Computed values

With GGA-PBE, we obtain for zinc-blende BP (under uniaxial strain of +3% in the [111] direction) a lowest optical phonon at the zone centre (negative if imaginary) of 753.8 cm⁻¹. With GGA-PBEsol, we obtain for MgZn2O3 (space group P3m1) (16 GPa) a lowest optical phonon at the zone centre (negative if imaginary) of 57.99 cm⁻¹, a mean electronic relative permittivity of 4.130 and a long-wavelength refractive index (mean over directions) of 2.032. Calculations on GaAlN2 (space group P3m1) (on the lattice of InAlN2) with GGA-PBEsol yield a lowest optical phonon at the zone centre (negative if imaginary) of 180.7 cm⁻¹, a mean electronic relative permittivity of 5.977 and a long-wavelength refractive index (mean over directions) of 2.445. As measured, Al0.5Ga0.5N (alloy, P63mc) has an electronic permittivity of 4.4 (film, in the basal plane, infrared ellipsometry). With GFN1-xTB (tight binding), we obtain for CoNi3GeSi3 (space group Pm) (remark: doubtful: it relaxed to a cell whose proportions differ from the given one's by over 8%) a lowest optical phonon at the zone centre (negative if imaginary) of 96.72 cm⁻¹. Calculations on Mg2SiO4 (space group P-3m1) ((10-10)-plane biaxial strain: +3%, cell clamped out of plane) with rigid-ion Morse (force field) yield a lowest optical phonon at the zone centre (negative if imaginary) of 90.31 cm⁻¹. With DFT-LDA, we obtain for WMoS2Se2 (space group P-6m2) (8 GPa) a lowest optical phonon at the zone centre (negative if imaginary) of 52.64 cm⁻¹. Calculations on BaPbTi2O6 (space group P4/mmm) (10 GPa) with PET-OMAD-S (machine-learned potential) yield a lowest optical phonon at the zone centre (negative if imaginary) of -59.17 cm⁻¹. With MACE-MPA-0+D3(BJ) (machine-learned potential), we obtain for LuSi2NbO8 (space group I-4m2) a lowest optical phonon at the zone centre (negative if imaginary) of 125.4 cm⁻¹. With DFT-LDA, we obtain for TiAl (space group P-6m2) (+1% (0001) biaxial strain) a lowest optical phonon at the zone centre (negative if imaginary) of 184.2 cm⁻¹. Calculations on 2H-GaCuO2 (space group P63/mmc) with GGA-PBE yield a lowest optical phonon at the zone centre (negative if imaginary) of 50.76 cm⁻¹, a mean electronic relative permittivity of 5.799 and a long-wavelength refractive index (mean over directions) of 2.408. With PBE+D3(BJ), we obtain for cubic Li3Bi (+1.2% (001) biaxial strain) a lowest optical phonon at the zone centre (negative if imaginary) of 180.5 cm⁻¹. With r²SCAN+D3(BJ)-ATM, we obtain for InGaAl2N4 (space group I-4) (+2.4% [100] uniaxial strain, lateral dimensions fixed) a lowest optical phonon at the zone centre (negative if imaginary) of 182.2 cm⁻¹, a mean electronic relative permittivity of 5.254 and a long-wavelength refractive index (mean over directions) of 2.292. Calculations on normal spinel Mg2SnO4 with PBEsol+D3(BJ) yield a lowest optical phonon at the zone centre (negative if imaginary) of 147.9 cm⁻¹, a mean electronic relative permittivity of 3.876, a long-wavelength refractive index (mean over directions) of 1.969 and a birefringence (extraordinary less ordinary index) of 0.000. Calculations on CdI2-type HfSe2 (+1.5% (0001) biaxial strain) with DFT-LDA yield a lowest optical phonon at the zone centre (negative if imaginary) of 98.02 cm⁻¹. Calculations on an ultrathin sheet of CoCl2 with PET-OMat-S (machine-learned potential) yield a lowest optical phonon at the zone centre (negative if imaginary) of 140.9 cm⁻¹. Calculations on FeB-type TiSi (space group Pnma) (under uniaxial strain of -1.5% in the [010] direction) with MACE-MPA-0 (machine-learned potential) yield a lowest optical phonon at the zone centre (negative if imaginary) of 133.4 cm⁻¹. With MACE-MPA-0 (machine-learned potential), we obtain for PtCu5 (space group P-3m1) a lowest optical phonon at the zone centre (negative if imaginary) of 47.46 cm⁻¹. Calculations on HfPtS4 (space group P2/m) with PET-MAD-S 1.6+D3(BJ) (machine-learned potential) yield a lowest optical phonon at the zone centre (negative if imaginary) of -26.32 cm⁻¹. With GGA-PBEsol, we obtain for ferroelectric LiNbO3 (+1.6% [0001] uniaxial strain, lateral dimensions fixed) a lowest optical phonon at the zone centre (negative if imaginary) of 147.6 cm⁻¹, a mean electronic relative permittivity of 5.408, a long-wavelength refractive index (mean over directions) of 2.326 and a birefringence (extraordinary less ordinary index) of -0.032. As measured, unstrained LiNbO3 (R3c) has an electronic permittivity of 4.5 (single crystal, at 1060 nm, square of refractive index at 1.06 um), a refractive index of 2.21 (at 1550 nm) and a size of the birefringence of 0.09 (single crystal, at 589 nm). With GGA-PBEsol, we obtain for NaLi2F3 (space group Immm) (at 1.5 GPa) a lowest optical phonon at the zone centre (negative if imaginary) of -49.45 cm⁻¹ and a mean electronic relative permittivity of 2.014. Calculations on ZrTaGe2 (space group Pmmm) with GGA-PBE yield a lowest optical phonon at the zone centre (negative if imaginary) of 19.16 cm⁻¹. With PET-OMAD-S (machine-learned potential), we obtain for RuCuGa (space group I4mm) a lowest optical phonon at the zone centre (negative if imaginary) of 190.5 cm⁻¹. Calculations on ordered Au2S0.5Se0.5 (space group Amm2) with GGA-PBE yield a lowest optical phonon at the zone centre (negative if imaginary) of -78.70 cm⁻¹. Calculations on TiPtSi (space group F-43m) (+0.5% uniaxial strain along [001]) with GGA-PBE yield a lowest optical phonon at the zone centre (negative if imaginary) of 246.8 cm⁻¹, a mean electronic relative permittivity of 18.29 and a long-wavelength refractive index (mean over directions) of 4.276. With MACE-MPA-0 (machine-learned potential), we obtain for LiLaBi2O7 (space group I-4m2) a lowest optical phonon at the zone centre (negative if imaginary) of 52.28 cm⁻¹. Calculations on AsTaO4 (space group Cmmm) with GGA-PBEsol yield a lowest optical phonon at the zone centre (negative if imaginary) of -225.1 cm⁻¹. Calculations on Ta5P6 (space group P63/mcm) with PET-OMat-S (machine-learned potential) yield a lowest optical phonon at the zone centre (negative if imaginary) of -34.11 cm⁻¹. With PBE+D3(BJ), we obtain for Ag2HN (space group R3m) a lowest optical phonon at the zone centre (negative if imaginary) of -391.4 cm⁻¹. Calculations on fluorite-type CoSi2 (space group Fm-3m) (-0.75% biaxial strain in the (110) plane) with GGA-PBEsol yield a lowest optical phonon at the zone centre (negative if imaginary) of 340.9 cm⁻¹. Calculations on a sheet of GaS (on the lattice of GaSe) with r²SCAN yield a lowest optical phonon at the zone centre (negative if imaginary) of 72.28 cm⁻¹. Calculations on KCuH3 (space group I4/mcm) (under uniaxial strain of +2.4% in the [110] direction) with PBE+D3(BJ) (remark: doubtful: the cells may differ in a second way, such as a distortion that only some of them made, so their differences needn't come from the stated change) yield a lowest optical phonon at the zone centre (negative if imaginary) of 73.37 cm⁻¹. Calculations on Hf3Nb3C5 (space group Cm) with MACE-MPA-0 (machine-learned potential) yield a lowest optical phonon at the zone centre (negative if imaginary) of 124.4 cm⁻¹.